Calculations on Hg$_2$ZnSSe$_2$ (Cm, #8) with HSE06 hybrid DFT yield an average volume per atom of 26 Å³/atom. With GFN1-xTB (tight binding), we obtain for ordered Sn$_{0.2}$Ge$_{0.6}$Si$_{0.2}$ (Imm2, #44) an average volume per atom of 25 Å³/atom. With r2SCAN meta-GGA, we obtain for ordered Mg$_{0.4}$Cd$_{0.6}$S (R3m, #160) (under 2 GPa pressure) an average volume per atom of 24 Å³/atom. With r2SCAN meta-GGA, we obtain for HfW$_2$MoSi$_4$ (Pm, #6) an average volume per atom of 15 Å³/atom. Calculations on Ta$_8$Cd (I4/mmm, #139) with MS0 yield an average volume per atom of 18 Å³/atom. With HISS, we obtain for Ca4Au2BiP (P2/m) an average volume per atom of 25 Å³/atom. Experiment gives BaCu2Se2 (Pnma) a volume of 21.78 Å³/atom (diffraction). Calculations on BaCu$_2$Se$_2$ (P$\bar{3}$m1, #164) with SevenNet-0 (machine-learned potential) yield an average volume per atom of 23 Å³/atom. With vdW-DF2, we obtain for GaIn$_4$As$_3$Bi$_2$ (R3m, #160) an average volume per atom of 36 Å³/atom. With r2SCAN+rVV10, we obtain for CuAgCoBr$_4$ (I$\bar{4}$, #82) (-1.5% uniaxial strain parallel to [110]) an average volume per atom of 26 Å³/atom. Calculations on VAl (Pmma, #51) with r2SCAN-L yield an average volume per atom of 14 Å³/atom. With r2SCAN meta-GGA, we obtain for BeCu2SiS4 (I-42m) (+3% biaxial strain in the (100) plane) an average volume per atom of 17 Å³/atom. Calculations on Na$_2$LaBiSeS$_3$ (Pm, #6) with optB88-vdW yield an average volume per atom of 26 Å³/atom. With DFT-LDA, we obtain for ordered Cd$_{0.75}$Zn$_{0.25}$S$_{0.75}$Te$_{0.25}$ (Pm, #6) (ε$_{biax}$ = +0.5% in the (010) plane) an average volume per atom of 25 Å³/atom. With DFT (PBEsol), we obtain for ordered Sn$_{0.125}$Si$_{0.875}$ (P$\bar{4}$m2, #115) an average volume per atom of 22 Å³/atom. With DFT (PBEsol), we obtain for MgY$_2$Cu (P4mm, #99) an average volume per atom of 23 Å³/atom. With DFT (PBEsol), we obtain for Nb$_4$N$_2$SnS (P$\bar{6}$m2, #187) an average volume per atom of 14 Å³/atom. Calculations on Al$_3$BN$_2$P$_2$ (P$\bar{4}$m2, #115) (ε$_{biax}$ = +2.4% in the (001) plane) with HISS yield an average volume per atom of 13 Å³/atom. With HSE06 hybrid DFT, we obtain for HfTaN (P3m1, #156) an average volume per atom of 14 Å³/atom. Calculations on MgGe$_2$S$_2$Se (Immm, #71) with DFT (PBEsol) yield an average volume per atom of 20 Å³/atom. Calculations on B2PAs (Pmc21) (+2.4% biaxial strain in the (001) plane) with rSCAN yield an average volume per atom of 13 Å³/atom. With r2SCAN-L, we obtain for SiPtO$_4$ (I4$_1$md, #109) an average volume per atom of 10 Å³/atom. With PET-OMat-S (machine-learned potential), we obtain for Zr2Pt2PbSi (R3m) an average volume per atom of 21 Å³/atom. Calculations on Zn$_2$Hg$_4$Se$_5$Te (P3m1, #156) (ε$_{biax}$ = +3% in the (10$\bar{1}$0) plane) with r2SCAN meta-GGA yield an average volume per atom of 29 Å³/atom. Calculations on BaSrCaTeO$_6$ (Cm, #8) with r2SCAN meta-GGA yield an average volume per atom of 14 Å³/atom.